PET-OMAD-S (machine-learned potential) run on CdHgZn2S4 in I-4 finished: bulk elastic modulus = 67 GPa
HSE12s run on CsZnAs in C2/m finished: calculated band gap Eg = 1.7 eV
r²SCAN+D3(BJ) run on In4Ga4SeTe7 in Pm finished: a = 7.184 Å, b = 4.152 Å, unit-cell parameter c = 17.40 Å
DFT-LDA run on InSn3Se4 in P4/mmm, (110) facet, 14.8 Å film (remark: doubtful: it includes the strain energy of another functional's geometry) finished: γ_surf = 0.3 J/m2
PET-OMAD-S (machine-learned potential) run on LaHf2Ir2 in I4/mmm finished: Voigt–Reuss–Hill shear modulus = 21.92 GPa, polycrystalline Young's modulus (Hill) = 62.32 GPa, elastic stiffness coefficient c11 = 202.8 GPa, elastic stiffness coefficient c12 = 110.9 GPa, elastic stiffness coefficient c13 = 96.50 GPa, elastic stiffness coefficient c33 = 185.0 GPa
r²SCAN+rVV10 run on CrB-type niobium monoboride, O replacing B, 1 in 14 finished: substitutional energy = -0.1 eV
DFT (PBEsol) run on Sr2CrTaO6 in I4/m, neutral O vacancy (6-fold site), 30-atom cell (remark: not the ground state) finished: net spin magnetisation per cell = 9 Bohr magnetons, maximum site-projected spin moment = 2.561 Bohr magnetons
r2SCAN meta-GGA run on Fr2ScTlBr6 in Fm-3m finished: calculated widest band gap in the vicinity of the Fermi level = 3.341 eV, calculated occupied-unoccupied gap = 3.341 eV
PET-OMAD-S (machine-learned potential) run on Ti3Nb3Ta2C6 in Pm finished: enthalpy of formation = -0.8 eV/atom
r2SCAN meta-GGA run on RbAg2FeV2O8 in P-3 (remark: not the ground state) finished: maximum site-projected spin moment = 4.051 Bohr magnetons; vs observed: ordered moment = 3.3 μB (for Fe, 1.5 K, neutron powder diffraction)
DFT-LDA run on Mn3PtNi4 in Cmmm (remark: doubtful: it includes the strain energy of another functional's geometry) finished: enthalpy of formation = 0.1 eV/atom
HISS run on Bi2SSe2, neutral Se vacancy (3-fold site) in a sheet, 35-atom cell finished: calculated widest band gap in the vicinity of the Fermi level = 1.074 eV, calculated occupied-unoccupied gap = 1.074 eV